In experiments on ScAlO3 (Pnma), the volume is 9.30 Å³/atom (293 K, diffraction). According to HSE06, scandium aluminate (space group R3c) has a volume per atom of 9.8 Å^3/atom.
According to PET-MAD-S 1.6 (machine-learned potential), ordered In$_{0.2}$Al$_{0.8}$P$_{0.2}$Sb$_{0.8}$ (space group I$\bar{4}$) has a bulk modulus K of 54 GPa.
According to PBEsol, ordered Rb$_2$S$_{0.5}$Se$_{0.5}$ (space group R$\bar{3}$m) (remark: doubtful) has a direction-averaged hole mass m$_h$ (harmonic mean) of 2.622 m_0.
At the rVV10 level, SrCdAsI (space group R$\bar{3}$m) (-2% isotropic strain within the (0001) plane) shows a volume per atom of 32.3 Å^3/atom.
At the PBEsol+U+D3 level, LuAuO$_2$ (space group P6$_3$/mmc) shows a m$_e$* of 0.54 m_0.
According to HSE06, CaY$_2$InS (space group P4/mmm) has an E$_{form}$ of -1.02 eV per atom.
Measurements on unstrained NbC0.5 (alloy, orthorhombic) find a band gap of 0 eV (a metal, no gap). According to HSE06, diniobium carbide (space group P$\bar{3}$m1) (+2.4% isotropic strain within the (10$\bar{1}$0) plane) has a computed band-gap energy of 0.00 eV.
At the SOGGA level, ordered In$_{0.5}$AlGa$_{0.5}$O$_3$ (space group Cm) shows a volume per atom of 10.8 Å^3/atom.